crystal, space group, system, method, remark, calculated Eg [eV], experiment
MgCdZnS₃, P3m1, "+2.4% (0001) biaxial strain, out-of-plane dimension fixed", HSE06@PBE, -, 2.45, -
CdMgSSe, R3m, -, LAK, -, 2.49, -
GaAl₂InO₆, R3, -, HSE06@PBE, -, 4.94, -
ZrWC, Ima2, -, PBE, -, 0.00, -
La2YScO6, P3m1, -, LDA, -, 3.18, -
LiNbO₂S, Cc, -, PBE, -, 0.95, -
Ge₇Se₆Te, C2/m, at p = 1.5 GPa, PBE0, -, 0.71, -
TlGaSe₂, I222, -, PBEsol, -, 0.24, "TlGaSe2 (monoclinic, C2/c): band gap = 1.95 eV (indirect)"
LuPt₄P₂, P4₂/mnm, constrained to the LuNi₄P₂ lattice, PBEsol, -, 0.00, -
PbSnO3, P4mm, -, r2SCAN, -, 1.55, "PbSnO3 (Fd-3m): band gap = 2.8 eV (powder, UV-vis diffuse reflectance)"
Li2TaNbO6, R3, +1.6% biaxial strain in the (0001) plane, PBEsol0, -, 5.67, -
Ru₃Ni₅Ge₂Si₂, P3m1, "+1.6% (0001) biaxial strain, out-of-plane dimension fixed", r2SCAN, -, 0.00, -
TiCo₂Al, P4/mmm, -, RPBE, -, 0.00, -
ordered In₀.₅Sc₀.₅N, P3m1, -, PBE0, -, 3.13, -
ZrNb₅CN₅, P3m1, +3% [112̄0] uniaxial strain, r2SCAN, -, 0.00, -
La₄Al₃FeO₁₂, Im3̄m, (001) plane strained biaxially by +1.2%, PBE, doubtful, 0.00, -
hexagonal WO3, P6/mmm, "+1.6% uniaxial strain along [0001], other dimensions held", PBEsol, -, 0.54, "WO3 (P6/mmm): band gap = 2.81 eV (nanostructure, UV-vis diffuse reflectance)"
HfTiN2, P4/nmm, -, TPSS, -, 0.00, -
Ag₂O₃, Fdd2, +2.4% [001] uniaxial strain, HSE06@PBE, -, 1.69, -
zinc-blende AlAs, F-43m, "+2.25% biaxial strain in the (001) plane, other dimensions held", r2SCAN, -, 1.74, "unstrained AlAs (zinc blende, F-43m): band gap = 2.15 eV (300 K, indirect)"
1T-SnSe₂, P3̄m1, (0001) plane strained biaxially by +1.2%, LDA+SOC, doubtful: the gap is so narrow that the bands may be crossed or inverted, 0.09, "unstrained SnSe2 (P-3m1): optical gap = 1.21 eV (300 K, piezoreflectance)"
AlTaO₄, C2/c, at p = 3 GPa, LDA, -, 3.19, -
LaAl2Ge2, P-3m1, +0.75% biaxial strain in the (0001) plane, PBEsol, -, 0.00, "unstrained LaAl2Ge2 (P-3m1): band gap = 0 eV (a metal, no gap)"
AlN, Pa-3, -, HSE06@PBE, -, 3.66, "AlN (wurtzite, P63mc): band gap = 5.9 eV (300 K)"
ordered In₀.₈Al₀.₂P, R3m, (101̄0) plane strained biaxially by +1.2%, PBE, -, 0.61, "In0.8Al0.2P (P63mc): band gap = 1.8 eV (nanostructure, 300 K, broad cathodoluminescence peak assigned to the shell)"
In₃GaSe₃S, -, "two-dimensional (2D) nanosheet, strained +1.5% along both in-plane axes", MS2, -, 1.52, -
ordered Cd₀.₅Zn₀.₅O, R3m, "+3% (101̄0) biaxial strain, out-of-plane dimension fixed", r2SCAN, -, 0.31, -
ordered Mg₀.₅Zn₀.₅O, P3m1, "[0001] axis strained by +3.6%, remaining dimensions unchanged", HSE06@PBE, -, 3.29, "Mg0.5Zn0.5O (alloy): band gap = 4.5 eV (film, metastable solid solution)"
In₈TeSSe₆, P3m1, -, HSE06, -, 1.01, -
ZnTiWO₆, Cm, +2% [100] uniaxial strain, r2SCAN, -, 2.88, -
AgHZnP2O7, P-1, -, mBJ, -, 4.35, -
Ba4ZnCdSn2, R-3m, -, PBE, -, 0.00, -